Ni5Pt3Al2 (space group Pm) by PBEsol → bulk modulus 224 GPa
Zr3WSSe7 (space group #6) by GFN1-xTB (tight binding) (remark: doubtful: it relaxed to a cell whose proportions differ from the given one's by over 8%) → bulk modulus 48 GPa
antifluorite magnesium germanide (space group #225) by PET-OMAD-S (machine-learned potential) → bulk modulus 49 GPa; vs experiment: bulk modulus 54.6 GPa (single crystal, from measured single-crystal elastic constants)
zirconium platinum germanide ZrPtGe (space group #186) by PET-OMat-S (machine-learned potential) → bulk modulus 139 GPa
ZrS2 (zirconium disulfide) (space group #227) by PET-OMAD-S (machine-learned potential) → bulk modulus 43 GPa; vs experiment: ZrS2 (P-3m1): bulk modulus 32.7 GPa (powder, synchrotron XRD without pressure medium)
C4VMo7 (space group #156) by PET-OMat-S (machine-learned potential) → bulk modulus 246 GPa
In4GaSb3Te3 (space group #25) by PBEsol → bulk modulus 30 GPa
LaYMn2Os2P4 (space group #21) by PBEsol → bulk modulus 149 GPa